Computed values

compound, space group, case, theory, theoretical smallest direct gap [eV], experiment
TaVO5, P21/m, at 20 GPa, r2SCANh, 3.011, -
lithium indium oxide, I41/amd, (001) in-plane biaxial strain of -1.5%, HSE06@PBE, 4.093, -
Sr2CaWO6, Pmmn, -, PBE0@PBE, 5.387, "Sr2CaWO6 (double perovskite, P21/c): band gap = 3.51 eV (powder, optical gap quoted from earlier work)"
rock salt strontium telluride, -, "+2% uniaxial deformation along [111], cell otherwise fixed", GW (G0W0 from PBE), 3.680, unstrained SrTe (Fm-3m): smallest direct gap = 3.6 eV (optical spectroscopy)
2H-aluminum nitride, -, (0001) in-plane biaxial strain of -0.75%, GW (G0W0 from PBE), 6.016, "unstrained AlN (2H, P63mc): band gap = 6.2 eV (300 K)"
ordered NaCl0.5Br0.5, Amm2, -, AM05, 3.799, -
indium nitride, F-43m, under 4.5 GPa pressure, HSE06 hybrid DFT, 0.530, "InN (zincblende, F-43m) at ambient pressure: band gap = 0.61 eV (direct)"
Hf2ZrS6, C2/m, (001) in-plane biaxial strain of +1%, HSE06@PBE, 1.951, -